DFT results

- Hf$_{15}$O$_{48}$WZn$_{16}$ in R3, no. 146: HSE calculated E$_{gap}$ 1.84 eV
- C$_{12}$GeSi$_{11}$ in P31m, no. 157: r²SCAN net spin moment 0.00 μB per atom
- CdGe$_2$Li$_3$NaSe$_6$Te in Cc, no. 9: r2SCAN+rVV10 net spin moment 0.00 μB per atom
- ordered CdSe$_{0.75}$S$_{0.25}$ in Pmn2$_1$, no. 31: HSE06+D3 formation enthalpy -0.70 eV atom⁻¹
- MoIrPt2 in C2/m, (001) surface: r²SCAN (remark: on (001), O next to Ir, H to Pt) E$_a$(H$_2$O(g) dissociative adsorption, r2SCAN) 0.34 eV, activation barrier E$_a$ for H$_2$O(ads) dissociation calculated with the r2SCAN functional 0.89 eV, transition-state (TS) energy for H$_2$O splitting at the r2SCAN level 0.34 eV, H$_2$O dissociated-state energy with the fragments next to each other (r2SCAN meta-GGA) 0.12 eV
- F$_6$GaY in R$\bar{3}$, no. 148, H$_{\mathrm{i}}$: the study of a defect in HSE06 (on r2SCAN+rVV10's structures) H$_i$ donor depth below the CBM, calculated with the HSE06 hybrid functional 2.88 eV, defect acceptor ionization energy E$_A$ − E$_V$ calculated with HSE06 6.43 eV, deepest defect level from the nearest band edge (HSE06) 2.88 eV
- Cu$_{21}$Mn$_3$O$_{32}$P$_5$Si$_3$ in P1, no. 1: r²SCAN ρ$_{calc}$ 4.85 g/cm³, signed distance to the hull of all other phases (positive above) 131 meV per atom, atomisation energy per atom 4.76 eV atom⁻¹
- pyrochlore scandium disilicate, compare: structure: LDA V$_0$ (LDA) 8.85 Å³/atom, formation energy in the local density approximation -3.546 eV atom⁻¹ [experiment: Sc2Si2O7 (C2/m): volume 11.47 Å³/atom (diffraction)]